Calculated properties

Calculations on trigonal Sn2V2Te5 [P-3m1] with rVV10 yield an atomic volume of 29.5 Å3/atom. With PET-MAD-S 1.6 (machine-learned potential), we obtain for cubic GeSe an atomic volume of 22.4 Å3/atom. Experimentally, GeSe (Pnma) has a volume of 22.91 Å³/atom (diffraction). Calculations on orthorhombic K2AgSbS4 [Fddd] with PBE yield a directionally averaged hole effective mass (harmonic mean) of 1.640 mₑ. With HSE06, we obtain for tetragonal SrSbSe2F [P4/nmm] ((001) biaxial strain, ε = +2.4%) (remark: doubtful: the step to a band edge, which was taken from another method's bands, may not hold here) a calculated minimum direct band gap of 0.182 eV. With PBEsol+D3, we obtain for tetragonal LaBiAl2O6 [P42/mcm] a calculated minimum direct band gap of 2.933 eV. Calculations on MgSn3O4 [Cm] with r²SCAN+rVV10 yield an enthalpy of formation of -1.55 eV/atom. Calculations on trigonal InGa3B2P6 [P3m1] with PBEsol yield an enthalpy of formation of -0.09 eV/atom. Calculations on monoclinic InGaAl2N4 [Pm] ((001) biaxial strain, ε = +2%) with GLLB-SC yield a CBM effective mass of 0.22 mₑ.